| Compound | Space group | System | Method | Remark | Theoretical smallest direct gap [eV] | expt. |
|---|---|---|---|---|---|---|
| TiSi₂C₃ | No. 156 | +1.5% biaxial strain in the (0001) plane | PBEsol | - | 1.316 | - |
| half-Heusler ZrNiSn | No. 216 | - | r²SCANh | - | 1.476 | smallest direct gap 1.0 eV (half-Heusler, single crystal, optical reflectivity with Kramers-Kronig analysis) |
| ZnTe | F-43m | +3% biaxial strain in the (001) plane, other dimensions held | PBE | - | 0.743 | unstrained ZnTe (F-43m): band gap 2.39 eV (2 K) |
| InAlP₂ | No. 115 | - | HSE06@PBE | - | 2.527 | Al0.5In0.5P (alloy, F-43m): smallest direct gap 2.61 eV (film, 6e+17 carriers per cm³, p-type cladding layer in laser structure, photoreflectance) |
| zinc-blende ZnS | No. 216 | - | HSE06 | - | 3.466 | band gap 3.7 eV (zincblende, 300 K) |
| α-GeTe | R3m | -0.8% biaxial strain in the (0001) plane | HSE06@PBE | - | 1.055 | - |
| Al₂GaN₃ | No. 139 | on the lattice of Sc2GaN3 | r2SCAN | - | 1.793 | Al2GaN3 (alloy, P63mc): band gap 4.87 eV (film, optical transmittance and reflectance) |
| 2H-SnS₂ | No. 164 | -1% biaxial strain in the (0001) plane | LDA | - | 1.699 | unstrained SnS2 (CdI2 type (C6), P-3m1): smallest direct gap 2.88 eV (direct transition, optical absorption) |
| Al₂PAs | No. 156 | +2.4% biaxial strain in the (11-20) plane | GW (G₀W₀@PBE) | - | 2.454 | - |
| CaC₂ | No. 139 | +1.6% biaxial strain in the (100) plane | HSE06@PBE | - | 3.652 | - |
| zinc-blende CdS | F-43m | at 2 GPa | HSE06 | - | 1.947 | CdS (zincblende, F-43m) at ambient pressure: band gap 2.4 eV (300 K, direct) |
| fluorite CaF₂ | - | -1% biaxial strain in the (111) plane | HSE06@PBE | - | 9.832 | unstrained CaF2 (Fm-3m): smallest direct gap 12.1 eV (far-UV reflectance) |
| tetragonal perovskite PbTiO₃ | - | - | LAK | - | 3.441 | - |
| CdPbSe₂ | No. 115 | - | HSE06@PBE | - | 1.628 | - |
| B1 NaF | - | - | HSE06 | - | 8.500 | band gap 11.6 eV (NaCl structure) |
| GaBP₂ | No. 160 | +5.4% shear strain between [0001] and [1-100] | r2SCAN | - | 1.492 | - |
| cubic BAs | No. 216 | - | PBEsol | - | 3.239 | smallest direct gap 4.12 eV (zinc blende, 300 K, spectroscopic ellipsometry) |
| fluorite CdF2 | Fm-3m | +0.8% biaxial strain in the (001) plane | LDA | - | 3.215 | unstrained CdF2 (Fm-3m): smallest direct gap 8.7 eV |
| HfSiC₂ | No. 115 | +1.5% biaxial strain in the (001) plane, other dimensions held | PBE0 | doubtful: the step to a band edge, which was taken from another method's bands, may not hold here | 1.361 | - |
| B3 ZnO | - | - | PBE+D3 | - | 0.885 | band gap 3.27 eV (zinc blende) |
| BAlN₂ | No. 156 | - | PBEsol | - | 5.018 | - |
| zinc-blende BeTe | - | - | PBEsol+D3+SOC | - | 3.224 | smallest direct gap 4.1 eV (298 K) |
| InAl₂P₂As | No. 119 | on the lattice of GaAl2P2As | revPBE | - | 1.741 | - |
| MgZnO₂ | No. 123 | - | HSE06@PBE | - | 4.574 | MgZnO2 (alloy, P63mc): band gap 4.5 eV (film) |
| defect chalcopyrite ZnGa2S4 | I-4 | - | r2SCAN | - | 3.020 | - |
| SiSn | No. 186 | +2.25% biaxial strain in the (0001) plane | PBE0 | - | 1.110 | - |
| CdZn3S4 | Cm | on the lattice of CdZn3Se4 | LDA | - | 1.206 | Cd0.25Zn0.75S (alloy, P63mc): band gap 3.2 eV (film, optical absorption) |
| brucite MgH₂O₂ | No. 164 | +1% uniaxial strain along [11-20] | HSE06 | - | 6.357 | - |
| dolomite-type CaB₂SnO₆ | - | - | LDA | - | 4.090 | - |
| Ge₃Si | No. 115 | - | PBEsol | - | 0.563 | - |
| zinc-blende AlAs | - | -3.6% uniaxial strain along [110] | r2SCAN | - | 2.482 | unstrained AlAs (F-43m): smallest direct gap 3.02 eV (300 K) |
| wurtzite MgTe | P63mc | - | LDA | - | 2.433 | band gap 3.49 eV (β, wurtzite, direct) |